With mBJ, we obtain for Rb2AuH5 (space group I4mm) (+1.2% biaxial strain in the (001) plane) a theoretical smallest direct gap of 2.797 eV.

With HISS, we obtain for Ba2ZrSnO6 (space group Fm-3m, #225) (pressurized to 1.5 GPa) a theoretical smallest direct gap of 7.047 eV. When BaZr0.5Sn0.5O3 (alloy, Pm-3m) at ambient pressure is measured, the band gap is 4.2 eV (UV-vis diffuse reflectance at room temperature).

Calculations on delafossite AgInO2 (-1.6% (11-20) biaxial strain) with M08-SO yield a theoretical smallest direct gap of 5.585 eV. In the lab, unstrained AgInO2 (3-layer polytype, R-3m) shows a smallest direct gap of 3.0 eV (powder, diffuse reflectance).

Calculations on Sc2Se2Te (space group Immm, #71) (+1.5% (100) biaxial strain) with evGW@r2SCAN yield a theoretical smallest direct gap of 3.057 eV.

Calculations on 6H-SiC (+3% biaxial (11-20) strain at constant perpendicular cell length) with HSE yield a theoretical smallest direct gap of 3.975 eV. Experiment gives unstrained SiC (cubic, F-43m) a smallest direct gap of 6.0 eV (300 K).

With TASK, we obtain for Pb3Sn2SeTe4 (space group I4mm, #107) (pressurized to 6 GPa) a theoretical smallest direct gap of 0.410 eV.

With evGW@r2SCAN, we obtain for Sc3GaO6 (space group P-3m1, #164) a theoretical smallest direct gap of 4.817 eV.

With HSE, we obtain for LiHfNO (space group Pmmn, #59) a theoretical smallest direct gap of 3.146 eV.

With HSE, we obtain for InGaAlSb3 (space group Imm2, #44) a theoretical smallest direct gap of 0.910 eV.

Calculations on Tl2CdPbBr6 (space group R3, #146) (in the unit cell of Tl2SrPbBr6) with GGA-PBEsol yield a theoretical smallest direct gap of 2.338 eV.

With r²SCAN, we obtain for Al3N2P (space group Imm2) (+1.6% biaxial strain in the (001) plane) a theoretical smallest direct gap of 0.224 eV.

With B1WC, we obtain for Zr3S2Se4 (space group R3, #146) (pressurized to 1.5 GPa) a theoretical smallest direct gap of 1.917 eV.

Calculations on ordered Sc0.5In0.5N (space group I41/amd, #141) (+0.75% (001) biaxial strain) with MN15 yield a theoretical smallest direct gap of 4.386 eV.

With HSE06+D3(BJ), we obtain for ScSb2Se2S2Br (space group C2/m, #12) (uniaxially strained by -2% along [010]) a theoretical smallest direct gap of 1.911 eV, an E_strain of 2.602 meV/atom and a tension-positive uniaxial stress of -1.810 GPa.

With M05, we obtain for Sr2CaO3 (space group P-3m1, #164) a theoretical smallest direct gap of 6.329 eV.

Calculations on IBr (space group P21/c, #14) with HSE06+D3(BJ) (remark: doubtful: it relaxed to a cell whose proportions differ from the given one's by over 8%) yield a theoretical smallest direct gap of 2.760 eV.

Calculations on ordered Cd0.75Zn0.25Te (space group Amm2, #38) (ε = +3% along [100], all other strain components zero) with HSE yield a theoretical smallest direct gap of 1.423 eV, an E_strain of 5.984 meV/atom and a tension-positive uniaxial stress of 1.856 GPa.

Calculations on GeSi2 (space group I41/amd, #141) (+2.4% (001) biaxial strain) with HSEsol yield a theoretical smallest direct gap of 0.596 eV.

With HSE, we obtain for GaAl3B2P6 (space group P3m1, #156) a theoretical smallest direct gap of 1.649 eV.

With HSE, we obtain for K2HgSiSe4 (space group I-42m) a theoretical smallest direct gap of 2.932 eV.

Calculations on CaH4S2Br2 (space group C2/m) with B3LYP yield a theoretical smallest direct gap of 5.654 eV.

With DD-PBE0, we obtain for fergusonite LaNbO4 a theoretical smallest direct gap of 5.957 eV. When LaNbO4 (C2/c) is measured, the optical gap is 4.35 eV (from a fit that allows for excitons, at an unstated temperature, by diffuse reflectance, on a powder).

Calculations on ZrSi (space group F-43m) with HSEsol yield a theoretical smallest direct gap of 0.404 eV.

Calculations on CsBeBrCl2 (space group Cc, #9) (uniaxially strained by +2.4% along [100]) with r2SCAN+D3(BJ) yield a theoretical smallest direct gap of 6.033 eV.